Task: estimate the GGA-PBEsol result for M'-type lutetium tantalate (+1% biaxial strain parallel to (001)).
Answer: lattice constant a 5.107 angstrom, b 5.440 angstrom, c-axis length 5.197 angstrom, theoretical density 9.717 g/cm3, mean nearest-neighbour distance 1.974 angstrom and minimum first-shell distance around Lu 2.230 angstrom
Experiment gives LuTaO4 (M'-type fergusonite, P2/a, P2/c) a = 5.237, b = 5.424, c = 5.058 Å (ceramic, P2/a setting, powder XRD, on the paper's own axes). Experiment gives unstrained LuTaO4 (phase not stated) a density of 9.75 g/cm³.

Q: What does DFT-LDA give for rutile titanium dioxide ((100) biaxial strain, ε_∥ = +3%, ε_⊥ = 0)?
A: The softest optical mode frequency at q = 0 (negative if unstable) is -148.4 cm-1.

Q: What does PET-OMat-S (machine-learned potential) give for ZrWC₂ (P-6m2) ((0001) biaxial strain, ε_∥ = +2%, ε_⊥ = 0)?
A: The strain energy E_s is 17.74 meV per atom and the average in-plane stress (tensile positive) is 11.50 GPa.

Task: estimate the GGA-PBEsol result for Bi2MnFeO6 (R3) (+2% biaxial strain in the (0001) plane, other dimensions held).
Answer: density of states within about 0.2 eV of the Fermi energy 0.449 states/eV per atom, spin polarization near the Fermi level -90.17 %, maximum local spin moment 3.491 μB, strain energy E_s 9.600 meV per atom and average in-plane stress (tensile positive) 6.653 GPa

Q: What does GFN1-xTB (tight binding) give for Ga3AlO6 (Cm) (-1% uniaxial strain along [010])?
A: The atomic volume is 11.0 Å³/atom.

Q: What does GGA-PBEsol give for In₃AlN₄ (R3m)?
A: The atomic volume is 14.2 Å³/atom.

Task: estimate the r²SCAN result for FePt₂Ni (Cmmm) (+2% biaxial strain parallel to (001)).
Answer: calculated E_g 0.00 eV

Q: What does r²SCAN give for lithium osmate (LiOsO₃) (R-3c) (+1.5% biaxial strain parallel to (0001))?
A: The ε_⊥ (normal to the (0001) plane) is -1.701 %.

Task: estimate the GGA-PBEsol result for rock-salt yttrium arsenide (-2.25% [001] uniaxial strain).
Answer: density of states within about 0.2 eV of the Fermi energy 0.118 states/eV per atom, strain energy E_s 8.301 meV per atom and uniaxial stress (+ tensile, − compressive) -5.051 GPa

Q: What does PET-OMAD-S (machine-learned potential) give for MgZnO₂ (R-3m) (remark: without LO-TO splitting)?
A: The ω_max(Γ) is 535 cm-1.

Task: estimate the GGA-PBEsol result for rock-salt lead sulfide (under an applied pressure of 8 GPa).
Answer: T_m 1612 K
In experiments on PbS (Fm-3m) at ambient pressure, the melting point is 1110 °C.

Task: estimate the SevenNet-l3i5 (machine-learned potential) result for Sc₂GaN₃ (P-3m1) (same cell size and shape as Sc₂InN₃).
Answer: elastic constant C44 44.46 GPa, Voigt-Reuss-Hill Poisson ratio ν_VRH 0.368, polycrystalline longitudinal sound velocity 6.461 km/s, transverse acoustic velocity v_T in polycrystalline form 2.954 km/s and elastic-constant Debye temperature T_D 432.5 K

Task: estimate the GGA-PBEsol result for AuIn₂Sn₂Sb (R3m) (-1.2% biaxial strain parallel to (0001)) (remark: doubtful).
Answer: strain energy E_s 1.510 meV per atom

Task: estimate the GGA-PBE result for Ge₃SiO₈ (Cmmm) (+1.5% biaxial strain parallel to (100)).
Answer: lattice constant a 6.208 angstrom, b 6.357 angstrom, c-axis length 5.799 angstrom, theoretical density 5.427 g/cm3, mean nearest-neighbour distance 1.860 angstrom and minimum first-shell distance around O 1.823 angstrom

Q: What does GGA-PBEsol give for Hg₂STe (P3m1)?
A: The atomic volume is 29.9 Å³/atom.

Q: What does GGA-PBEsol give for VAlO3 (R3c) (spins ferromagnetic)?
A: The maximum local spin moment is 1.807 μB.

Task: estimate the r²SCAN result for Y6ScAlN8 (C2/m) (remark: doubtful).
Answer: conduction-band effective mass 0.24 m0

Task: estimate the PBE+D3(BJ) result for W₂SeTe₃ (P3m1).
Answer: formation energy from the elements -0.17 eV per atom

Q: What does GGA-PBEsol give for CaI2 (Pnnm) (-0.8% uniaxial strain along [010])?
A: The softest optical mode frequency at q = 0 (negative if unstable) is 32.93 cm-1, the mean clamped-ion dielectric constant is 3.993 and the long-wavelength index of refraction (isotropic average) is 1.998.
Experimentally, unstrained CaI2 (P-3m1) has a refractive index of 1.8 (at 410 nm).

Q: What does GFN1-xTB (tight binding) give for Al4P3Sb (R3m)?
A: The softest optical mode frequency at q = 0 (negative if unstable) is 22.06 cm-1.

Q: What does HSE give for AgCu₂Br₃ (I-4m2)?
A: The calculated lowest direct bandgap is 2.008 eV.

Task: estimate the MACE-MPA-0 (machine-learned potential) result for Pb₂CuZnO₄ (P4/mmm).
Answer: softest optical mode frequency at q = 0 (negative if unstable) -111.9 cm-1

Task: estimate the GGA-PBEsol result for beta-MnAu (-3% biaxial strain parallel to (111)).
Answer: density of states within about 0.4 eV of the Fermi energy 0.584 states/eV per atom and maximum local spin moment 3.746 μB
Experimentally, unstrained MnAu (CsCl type, tetragonally distorted at room temperature, P4/mmm) has an ordered moment of 4.6 μB (for Mn, extrapolated to 0 K).

Task: estimate the PET-OMAD-S (machine-learned potential) result for CuCsClI (P4/mmm).
Answer: VRH shear modulus G 6.62 GPa, polycrystalline Young's modulus (Hill) 17.54 GPa, elastic constant C11 16.23 GPa, elastic constant C12 13.52 GPa, elastic constant C13 6.82 GPa and elastic constant C33 88.11 GPa